{"formula": "BeMgCd2TeSe3", "sg": "Cm", "xc": "r²SCAN", "enthalpy of formation [eV per atom]": -0.85}
{"formula": "MoFe3", "sg": "I4/mmm", "xc": "r²SCAN", "remark": "doubtful: it relaxed to a cell whose proportions differ from the given one's by over 8%", "net magnetic moment μ [μB per atom]": 1.58}
{"formula": "Rb4MgP2", "sg": "R-3m", "xc": "r2SCAN+SOC", "hole effective mass (harmonic mean over directions) [mₑ]": 2.450}
{"formula": "Fe5Ga", "sg": "C2/m", "case": "uniaxial strain ∥ [010]: +2.4%", "xc": "r²SCAN", "remark": "without LO-TO splitting", "highest-frequency Γ mode without LO–TO splitting [1/cm]": 316}
{"formula": "AgAlSe2", "sg": "P4_2/m", "measured": "AgAlSe2 (I-42d): volume = 23.83 Å³/atom (diffraction)", "xc": "PET-MAD-S 1.6 (machine-learned potential)", "volume per atom [Å³/atom]": 29.6}
{"formula": "CaTi2O5", "sg": "C2", "xc": "r²SCAN", "theoretical energy gap [eV]": 2.55}
{"formula": "Au2GeSSe2", "sg": "Cmc2_1", "xc": "r²SCAN", "volume per atom [Å³/atom]": 27.4}
{"formula": "BaMg3La2", "sg": "P4/mmm", "xc": "r²SCAN", "volume per atom [Å³/atom]": 34.7}